DFT results

Ta-Cr-Ir compound Ta2CrIr (space group P4/mmm), external pressure of 4 GPa
functional: PBEsol
average volume per atom: 15 Å³ per atom

Cr-Fe-Pd compound CrFe2Pd2 (space group I4/mmm)
functional: r2SCAN
remark: doubtful
DOS within ~0.2 eV of EF: 0.626 states/eV per atom
spin polarization P close to the Fermi level: -39.10 %
maximum spin magnetic moment on a single atom: 3.232 Bohr magnetons

tetragonal FeSi2, +1% strain applied along the [001] axis
functional: LDA
remark: without LO-TO splitting
highest-frequency Γ mode without LO–TO splitting: 542 1/cm

Ge3Si2C (space group P3m1), +1.6% biaxial strain in the (11-20) plane
functional: SG4
average volume per atom: 18 Å³ per atom

LaGaSe2 (space group P21)
functional: r2SCAN
remark: without LO-TO splitting
highest-frequency Γ mode without LO–TO splitting: 223 1/cm

LaRu3B2 (lanthanum ruthenium boride) (space group P6/mmm)
functional: PET-OMat-S (machine-learned potential)
E_f: -0.4 eV atom⁻¹

1T-HfSe2 (space group P-3m1), +1.5% biaxial strain in the (0001) plane
functional: r2SCAN+D3(BJ)
remark: doubtful: two programs disagree under rev-vdW-DF2
calculated energy gap: 0.9 eV
lab value: unstrained HfSe2 (P-3m1): band gap = 1.1 eV

IrAgCu2 (space group Pmm2)
functional: HSE06
DOS within ~0.2 eV of EF: 0.477 states/eV per atom
average vF: 5.078 10⁵ m/s

PtPd5GeSi2 (space group Amm2)
functional: r2SCAN
average volume per atom: 15 Å³ per atom

NbHfB2 (space group Amm2)
functional: RPA@r2SCAN
E_f: -0.8 eV atom⁻¹

K3SbS2Se2 (space group Fmm2)
functional: PBEsol
average volume per atom: 30 Å³ per atom

Ba2SrS3 (barium strontium sulfide) (space group Immm)
functional: SOGGA11
E_f: -1.9 eV atom⁻¹

Ta-Nb-Au compound TaNb2Au6 (space group R-3m), external pressure of 4 GPa
functional: OFR2
average volume per atom: 17 Å³ per atom

Fe-Pt compound FePt (space group P4/nmm)
functional: r2SCAN
remark: doubtful: it relaxed to a cell whose proportions differ from the given one's by over 8%
frequency of the lowest Γ-point optical mode (negative values denote imaginary frequencies): 80.42 1/cm

BaSr2NiSi2O8 (space group P-3m1)
functional: PBEsol+U
total magnetic moment per atom: 0.1 μB/atom

Zr-Pt-Co-Zn compound ZrPtCoZn (space group I-4m2)
functional: optB88-vdW
remark: doubtful: it includes the strain energy of another functional's geometry
E_f: -0.6 eV atom⁻¹